First-principles data

r2SCAN+rVV10 run on HfN8W7 [Cmmm] finished: calculated energy band gap = 0.00 eV
HSE06@PBE run on PbO (lead(II) oxide), atomically thin sheet, biaxial strain ε∥ = +0.5% finished: calculated energy band gap = 3.76 eV
HSE06@PBE run on Al4BGaN6 [Cm] finished: calculated energy band gap = 5.28 eV
PBE0 run on CuLiNa6S4 [C2/m] finished: calculated energy band gap = 4.12 eV
HSE06@PBE run on M'-YTaO4 [P2/c], +1% biaxial strain in the (100) plane, other dimensions held finished: calculated energy band gap = 5.95 eV [lab value: YTaO4 (P2/c): optical gap = 5.1 eV (at an unstated temperature, from absorption and luminescence, on a powder)]
GW (G0W0 from PBE) run on WMoSe2Te2 [P3m1] (remark: doubtful) finished: calculated energy band gap = 0.98 eV
GGA-PBEsol run on Cs2CuF4 [I4/mmm], at 2 GPa finished: calculated energy band gap = 0.00 eV
r²SCAN run on MnWO4 (manganese tungstate) [Cmmm], ferromagnetic finished: calculated energy band gap = 0.00 eV
HSEsol run on titanium dioxide-II [Pbcn], biaxially strained by -0.5% in the (001) plane finished: calculated energy band gap = 4.06 eV [lab value: TiO2 (Pbcn): optical gap = 3.18 eV (nanostructure, roughly, taken as an indirect gap, at an unstated temperature, by EELS and diffuse reflectance, on a nanocrystalline powder)]
GGA-PBEsol run on cubic cobalt(II,III) oxide finished: calculated energy band gap = 0.19 eV
LDA (VWN) run on GeSe (germanium selenide) [P6_3mc] finished: calculated energy band gap = 0.80 eV [lab value: GeSe (Pnma): band gap = 1.2 eV (optical)]
GGA-PBEsol run on CoIrNiTi [Pmmm] finished: calculated energy band gap = 0.00 eV
r²SCAN run on Cl6Cs2TiW [P-3m1] finished: calculated energy band gap = 0.00 eV
r²SCAN run on BiFeO3 (bismuth ferrite) [R3c], ferromagnetic (0001) sheets with alternating magnetization finished: calculated energy band gap = 1.83 eV
WC run on ScTaO4 (scandium tantalate) [P-4m2], at a pressure of 8 GPa finished: calculated energy band gap = 2.48 eV
GFN1-xTB (tight binding) run on MoSe8W3 [Pmm2], +0.8% strain applied along the [100] axis finished: calculated energy band gap = 1.19 eV